First-principles data

Within SevenNet-0 (machine-learned potential), K₃F₂Br in Immm (uniaxial ε_[100] = +4.5%, ε⊥ = 0) is found to have a lowest zone-centre optic mode frequency (negative when imaginary) of 44.14 cm⁻¹.
When LiGaS2 (Pna21) is measured, the volume is 20.01 Å³/atom (diffraction). lithium gallium sulfide in P4̄m2 was studied in PET-MAD-S 1.6+D3(BJ) (machine-learned potential), where its cell volume per atom equals 19.4 Å³/atom.
Ti₂RuZn in P4/mmm was studied in DFT-PBEsol, where its N(E) within ~0.2 eV of EF equals 0.438 states/eV per atom, its mean magnitude of the group velocity on the Fermi surface equals 3.317 10⁵ m/s, its G_Hill equals 80.42 GPa, its Young's modulus E in the Hill approximation equals 208.2 GPa, its stiffness matrix element C11 equals 302.1 GPa and its stiffness matrix element C12 equals 108.5 GPa.
Within rVV10, SnCl₃Br in Pmn2₁ (P = 4.5 GPa) is found to have a computed smallest valence-to-conduction band gap at the same k-point of 1.924 eV.